First-principles data

haydeeite (Cu3MgO6H6Cl2) | r2SCAN+D3 | volume per atom: 11 A^3/atom [expt.: volume 10.88 Å³/atom (293 K, diffraction)]
LuIr2 [Fd-3m] | PBE0 | volume per atom: 17 A^3/atom [expt.: volume 17.30 Å³/atom (diffraction)]
crednerite MnCuO2 | vdW-DF2 | volume per atom: 13 A^3/atom [expt.: volume 11.38 Å³/atom (diffraction)]
orthorhombic VAgRb2S4 [Fddd] | revPBE+D3 | volume per atom: 27 A^3/atom [expt.: volume 28.16 Å³/atom (diffraction)]